| Compound | Symmetry | measured | Theory | Volume per atom [Å3/atom] |
|---|---|---|---|---|
| hexagonal SrAu2Ga | P63/mmc, No. 194 | - | PET-OMAD-S (machine-learned potential) | 22.8 |
| M'-yttrium tantalate | - | volume = 12.21 Å³/atom (diffraction) | DFT-HSE06 | 12.3 |
| orthorhombic CaIr2B2 | Fddd, No. 70 | volume = 14.59 Å³/atom (diffraction) | DFT-r2SCAN | 14.6 |
| tetragonal Ag3AuGeSb3 | P4/mmm, No. 123 | - | PET-OMat-S (machine-learned potential) | 23.2 |
| tetragonal YCo2Ge2 | P4/nmm, No. 129 | - | r²SCAN+rVV10 | 15.3 |
| hexagonal Yb5Si3 | P63/mcm, No. 193 | - | PET-OMat-S (machine-learned potential) | 23.1 |
| monoclinic KYSiSe4 | P21, No. 4 | - | MACE-MPA-0 (machine-learned potential) | 29.2 |
| monoclinic CsTiTeSe | Cc, No. 9 | - | DFT-r2SCAN | 39.7 |
| MnNiSe2 | P-3m1 | - | PET-OMat-S (machine-learned potential) | 17.0 |
| orthorhombic Ca3PClIBr | Pmmm, No. 47 | - | PET-OMAD-S (machine-learned potential) | 28.6 |
| Zr2Sn2S7Se | Pm | - | HSE06+D3 | 24.0 |
| Hf4GaSi | I422 | - | PET-MAD-S 1.6 (machine-learned potential) | 19.0 |
| Al4Sb3P | P-43m | - | PET-MAD-S 1.6 (machine-learned potential) | 27.0 |
| Ga2Al | P4/mmm | - | DFT (LDA) | 17.3 |
| triclinic MoOICl3 | P1, No. 1 | - | rev-vdW-DF2 | 24.9 |
| Y5BiSc2O12 | P1 | - | DFT-r2SCAN | 14.4 |
| orthorhombic K2PdS2 | Cmc21, No. 36 | - | PET-MAD-S 1.6 (machine-learned potential) | 24.8 |
| orthorhombic InGaN2 | Pmc21, No. 26 | - | DFT-r2SCAN | 13.3 |
| orthorhombic Ti3PdPt2Ge2Si | Amm2, No. 38 | - | DFT-r2SCAN | 15.3 |
| triclinic CoPt4Cu5 | P-1, No. 2 | - | DFT-PBEsol | 12.9 |
| Sc3Si | Pnma | - | DFT-r2SCAN | 21.9 |
| Hf2Zr2MoWIr2 | P-4m2 | - | PET-MAD-S 1.6 (machine-learned potential) | 17.8 |
| half-Heusler ErAuSn | F-43m | volume = 24.02 Å³/atom (diffraction) | PBEsol+U | 23.9 |
| BeO2 | Pa-3 | - | DFT-HSE06 | 6.5 |